Calculated properties

Formula	Symmetry	System	Method	Remark	Result	experiment
MoWSe$_3$Te	#156	-	LDA	-	calculated widest gap near the Fermi level 0.415 eV; calculated gap between filled and empty levels 0.415 eV	-
2H-WSSe	-	neutral S-on-W antisite (S$_{W}$), 24-atom supercell	LDA	doubtful: the moment doesn't fit the electron count, so bands are partly filled on this k-mesh	calculated widest gap near the Fermi level 0.261 eV; calculated gap between filled and empty levels 0.000 eV	WSSe (P3m1): optical gap 1.9 eV (film, 1 layer, 0 K, photoluminescence)
β-silicon nitride	-	-	PW91	-	calculated widest gap near the Fermi level 4.178 eV; calculated gap between filled and empty levels 4.178 eV	Si3N4 (amorphous): band gap 5.0 eV (stoichiometric)
Sn$_5$SiGe$_6$	#157	-	B3LYP	doubtful: the step to a band edge, which was taken from another method's bands, may not hold here	calculated widest gap near the Fermi level 0.545 eV; calculated gap between filled and empty levels 0.545 eV	-
monoclinic cesium bisulfate	-	-	mBJ	-	calculated widest gap near the Fermi level 8.801 eV; calculated gap between filled and empty levels 8.801 eV	-
GeSb$_2$Se$_4$	#160	neutral vacancy on the Se sublattice (V$_{Se}$) (site 2 of 4), 28-atom supercell	rVV10	-	calculated widest gap near the Fermi level 0.329 eV; calculated gap between filled and empty levels 0.329 eV	-
Ti$_2$LaKO$_6$	#25	-	PBEsol	-	calculated widest gap near the Fermi level 1.877 eV; calculated gap between filled and empty levels 1.877 eV	-
Mg$_4$SSe$_3$	#160	neutral vacancy on the Se sublattice (V$_{Se}$) (site 2 of 3), 32-atom supercell	LDA	-	calculated widest gap near the Fermi level 1.426 eV; calculated gap between filled and empty levels 1.426 eV	-
Mg3FeF8	Cmmm	neutral F vacancy (site 3 of 3), 24-atom cell	HSE06	doubtful	calculated widest gap near the Fermi level 1.661 eV	-
Cd$_2$SeTe	#160	neutral vacancy on the Te sublattice (V$_{Te}$), 28-atom supercell	PBE0@PBE	-	calculated widest gap near the Fermi level 2.252 eV; calculated gap between filled and empty levels 2.252 eV	-
stannite-type InZn$_2$CuSe$_4$	-	neutral Cu-on-Se antisite (Cu$_{Se}$), 32-atom supercell	r²SCAN	-	calculated widest gap near the Fermi level 0.583 eV; calculated gap between filled and empty levels 0.000 eV	-
ZrTi3O8	Cm	neutral O vacancy (site 5 of 8), 36-atom cell	RPBE	doubtful: the moment doesn't fit the electron count, so bands are partly filled on this k-mesh	calculated widest gap near the Fermi level 2.566 eV; calculated gap between filled and empty levels 0.000 eV	-
Ir$_2$MgO$_4$	#227	-	HSE06@PBE	-	calculated widest gap near the Fermi level 2.737 eV; calculated gap between filled and empty levels 2.737 eV	-
Al$_5$PAs$_4$	#160	-	HSE06@PBE	-	calculated widest gap near the Fermi level 2.053 eV; calculated gap between filled and empty levels 2.053 eV	-
Al$_3$ScN$_4$	#221	neutral vacancy on the N sublattice (V$_{N}$) (next to 4 Al and 2 Sc), 32-atom supercell	HSEsol	-	calculated widest gap near the Fermi level 2.339 eV; calculated gap between filled and empty levels 0.000 eV	-
HfZr3O8	P-42m	neutral Zr vacancy (site 2 of 2), 24-atom cell	PBE	-	calculated widest gap near the Fermi level 3.167 eV; calculated gap between filled and empty levels 0.135 eV	-